First-principles data

Crystal  Symmetry  Case  Method  Remark  Result  measured
niobium(111)  Im-3m  5.6 Å thick film  PBE  -  near-Fermi-level density of states (DOS, window half-width ≈ 0.2 eV) 0.829 states/eV per atom  -
ZnO  -  (10-10) film, about 11 Å thick, with Ni for the outermost Zn  optB88-vdW  -  work function 5.57 eV  -
Be3ZnSTeSe2  Cm  (010) surface, 11.4 Å film  PBEsol  -  electron affinity 4.24 eV  -
CdZnSnGeO6  R3  -  HSE06  -  theoretical bandgap energy 3.23 eV  -
Fe2Ni  -  (10-10) slab, roughly 10 Å in thickness, a {211} face of the cubic parent, outermost iron substituted with ruthenium  LDA  -  net magnetization 1.35 μB per atom  -
Bi3SbTe6  -  2D slab  HSE06  -  electron affinity 4.29 eV  -
CdZnTe2(110)  I-42d  8.9 Å thick film  PBEsol  -  average nearest-neighbour interatomic distance 2.641 angstrom; vertical distance between the film's topmost and bottommost nuclei 7.330 angstrom; shortest interatomic distance d_min 2.576 angstrom  -
Pb2SSe  P4/mmm  (110) surface, 11.9 Å film  r²SCAN+rVV10  -  theoretical lowest direct bandgap 1.254 eV  bulk PbS0.5Se0.5 (alloy, Fm-3m): band gap = 0.33 eV (300 K)
Li5In4(10-10)  P-3m1  8.2 Å thick film  r²SCAN  -  theoretical bandgap energy 0.00 eV  -
Si3GeO8  P3m1  -  revPBE+D3(BJ)  doubtful: the cell and its end members may not have kept one structure  mixing energy relative to SiO2 and GeO2 in the P63/mmc structure 16.39 meV per atom  -
Zr2PdZn(110)  P4/mmm  9.5 Å thick film  PBE  -  near-Fermi-level density of states (DOS, window half-width ≈ 0.2 eV) 1.230 states/eV per atom  -
scheelite-type strontium molybdate(001)  I4_1/a  12.2 Å thick film  PBE  -  electron affinity 3.55 eV  -
PdAuPb4  I422  -  PBE  -  volume per atom 25.6 A^3/atom  -
MgZnO2(11-20)  P-6m2  5.3 Å thick film  HSE06@PBE  -  theoretical bandgap energy 2.93 eV  Mg0.5Zn0.5O (alloy): band gap = 4.5 eV (film)
TiWGe2Si2  F222  (110) surface, 8.2 Å film  r²SCAN+D3(BJ)-ATM  -  E_surf 2.20 J/m^2  -
In2AlAs2Sb  P3m1  Si_Sb center, -1.6% biaxial strain in the (0001) plane (indexed on the ordered cell), 1 in 4  LDA  doubtful: it includes the strain energy of another functional's geometry  substitution energy E_sub 0.52 eV  -
L10 NiCu(110)  -  14.0 Å thick film  PBE  -  E_surf 2.16 J/m^2  -
baddeleyite-type hafnium oxide(010)  -  7.7 Å thick film  PBE  doubtful: it includes the strain energy of another functional's geometry  E_surf 2.52 J/m^2  -
In2Ga5As7  P1  neutral V_Ga center (site 3 of 5), cell size N_atoms = 28  PBE  -  mean radial shift ⟨Δr⟩ of the defect's first neighbours (negative if inward) -0.218 angstrom; largest displacement of a host atom 0.276 angstrom  -
InGa6AlN8  Pm  -  PBEsol  -  lattice parameter a 5.225 angstrom; b-axis lattice constant 3.210 angstrom; c-axis lattice parameter 11.18 angstrom  -
CeIr2Si2  Cmme  Ge_Si center (5-fold site), sublattice concentration 1/12  LDA  doubtful  total spin magnetic moment of the cell 1.295 μB  -
Ni2GeSi  P2_1  -  SevenNet-0 (machine-learned potential)  -  volume per atom 12.1 A^3/atom  -
SnGeSe4  -  2D slab  PBE  -  lattice parameter a 3.749 angstrom; b-axis lattice constant 6.501 angstrom; distance between the outermost atomic planes 3.139 angstrom  -
NbVN2  P3m1  (11-20) surface, 6.1 Å film  PBEsol  doubtful: the gap is so narrow that the bands may be crossed or inverted  theoretical bandgap energy 0.03 eV  -
GaAl2P3  Imm2  As substituting for P (next to 2 Al and 2 Ga), 1 in 15  revPBE+D3(BJ)  -  theoretical maximum gap around the Fermi energy 1.636 eV; theoretical E_gap (HOMO-LUMO) 1.636 eV  -
InAl3Ga2N6  Cm  Pb substituting for In, 1 in 4  PBEsol  -  lattice parameter a 16.75 angstrom; b-axis lattice constant 3.196 angstrom; c-axis lattice parameter 5.220 angstrom; average bond length at the dopant site (4 nearest neighbors) 2.248 angstrom; volume change per atom 1.022 %  -
AlIn5As6  Cm  -  PBE  doubtful: the gap is so narrow that the bands may be crossed or inverted  theoretical lowest direct bandgap 0.054 eV  -
B20 manganese monosilicide(001)  P2_13  9.0 Å thick film  LDA  -  net magnetization 0.79 μB per atom  -
NiCuAl  Imm2  -  PBE  -  near-Fermi-level density of states (DOS, window half-width ≈ 0.2 eV) 0.479 states/eV per atom; mean Fermi velocity ⟨vF⟩ 6.197 10⁵ m/s  -
WC-type molybdenum phosphide  -  -  PBEsol  doubtful: it includes the strain energy of another functional's geometry  heat of formation -0.76 eV per atom  -
Si4Ge3C  P-43m  Bi_Si center, sublattice concentration 1/16  PET-OMAD-S (machine-learned potential)  -  substitution energy E_sub 1.45 eV  -
GaZnInO4  R3m  N_O center (next to 1 Ga and 3 In), sublattice concentration 1/16  r²SCAN  -  lattice parameter a 3.317 angstrom; c-axis lattice parameter 25.80 angstrom; average bond length at the dopant site (4 nearest neighbors) 2.142 angstrom; volume change per atom 0.569 %  -